First-principles data

Compound & Space group & Case & Method & Calculated direct band gap [eV] & measured \\
\hline
Ga$_3$InP$_3$As & Cm & - & DFT-r2SCAN & 1.252 & - \\
PbCs$_2$F$_6$ & Fm$\bar{3}$m & - & DFT-PBE & 3.933 & - \\
β-Si3N4 & P63/m & +1% biaxial strain in the (0001) plane & HSE06@PBE & 6.023 & unstrained Si3N4 (γ, spinel, Fd-3m): band gap = 5.05 eV (direct) \\
SnCd$_2$MgO$_4$ & Amm2 & uniaxially strained by +2% along [010] & r2SCAN+D3(BJ) & 0.932 & - \\
wurtzite SnC & - & +0.75% (0001) biaxial strain & PBE0@PBE & 2.096 & - \\
orthorhombic CaCl$_2$ & Pnnm & +2.4% (010) biaxial strain & HSE06@PBE & 6.814 & unstrained CaCl2 (Pnnm): band gap = 10.5 eV (single crystal, XPS and quantum yield) \\
beta-GaS & - & - & r2SCAN+D3(BJ) & 2.288 & smallest direct gap = 2.92 eV (modulated reflectance at room temperature) \\
GaAlPSb & R3m & - & HSE06@PBE & 0.885 & - \\
Al$_5$Y$_3$N$_8$ & Cmm2 & - & TPSS & 1.337 & - \\
MoW$_3$S$_5$Se$_3$ & Pm & at 4 gigapascals & PBE0@PBE & 2.310 & - \\
Ga3PAsSb & P3m1 & - & DFT-HSE06 & 0.445 & - \\
GeC$_5$Si$_2$ & Cm & uniaxially strained by -1% along [100] & HSE06@PBE & 2.730 & - \\